Computed values

Formula	Symmetry	Case	Functional	Remark	Result	experimental value
AlGa2CuLa	Imm2	-	SevenNet-l3i5 (machine-learned potential)	-	shear modulus (VRH average) 23.81 GPa; VRH Young's modulus 64.69 GPa; ν_VRH 0.358; polycrystalline longitudinal sound velocity 4.133 km/s; polycrystalline transverse sound velocity 1.943 km/s; elastic Debye temperature θD 242.2 K	-
SnGe5S2Te4	Cm	+2% uniaxial strain along [100]	HSE06	-	calculated band gap 0.61 eV	-
Ni6SiAs	P4/mmm	-	HISS	-	V/N 10.5 A^3/atom	-
Pd4W	R-3m	-	RPA@r²SCAN	-	formation energy from the elements -0.03 eV atom⁻¹	-
AuK4Br2Cl	P2/m	-	PBEsol	without LO-TO splitting	highest phonon wavenumber at q = 0 (without LO–TO splitting) 148 cm⁻¹	-
NbAl2LiO6	R3	-	optB86b-vdW	-	hole effective mass (harmonic mean over directions) 2.270 m_e	-
Zn2GeO4	I-42m	-	B1WC	-	V/N 13.0 A^3/atom	Zn2GeO4 (R-3): volume 13.41 Å³/atom (diffraction)
AuAlI4	I-4	-	PET-OMAD-S+D3(BJ) (machine-learned potential)	-	lowest q = 0 optical phonon frequency ν_opt (minus sign if imaginary) 31.68 cm⁻¹	-
ZnMoZrHf	P4mm	-	PBEsol	-	elastic Debye temperature θD 268.4 K	-
Hf2Zr2S3Se5	P3m1	-	r²SCAN+SOC	-	electron effective mass 0.52 m_e	-
ordered In0.25Al0.75P	Amm2	at 1.5 GPa	PBEsol	-	lowest q = 0 optical phonon frequency ν_opt (minus sign if imaginary) 62.23 cm⁻¹; mean phonon thermal conductivity κph at a temperature of 300 K 29.33 W/m·K; average lattice thermal conductivity of the isotopically pure crystal at 300 K 29.39 W/m·K	-
ordered Cd0.2Zn0.8Te	P3m1	-	bond-order (force field)	-	stiffness matrix element C44 20.48 GPa; ν_VRH 0.328; polycrystalline longitudinal sound velocity 3.615 km/s; polycrystalline transverse sound velocity 1.828 km/s; elastic Debye temperature θD 199.5 K	-
ZnPdPtSc	I-4m2	-	PBEsol	-	N(E) within ~0.2 eV of EF 0.336 states/eV per atom; mean carrier speed at the Fermi energy 6.284 10⁵ m/s; shear modulus (VRH average) 58.07 GPa; VRH Young's modulus 155.4 GPa; stiffness matrix element C11 200.8 GPa; stiffness matrix element C12 131.6 GPa	-
Ir2VTiO8	Immm	-	r2SCAN	-	N(E) within ~0.4 eV of EF 0.404 states/eV per atom; degree of spin polarisation around EF 21.97 %; largest local magnetic moment (spin contribution) 0.822 μB	-
K2ZnO2	Ibam	-	r2SCAN	-	V/N 16.7 A^3/atom	-
wurtzite-stannite Cu2MgSiS4	-	-1.2% biaxial strain in the (010) plane	r2SCAN	-	calculated minimum direct energy gap 2.299 eV	unstrained Cu2MgSiS4 (orthorhombic, Pmn21): band gap 3.2 eV